Computed values

DFT-r2SCAN run on BaMnO3 (R3m), +3% biaxial strain in the (0001) plane finished: mean atomic volume = 13.5 Å^3/atom [experiment: unstrained BaMnO3 (P63/mmc): volume 13.54 Å³/atom (diffraction)]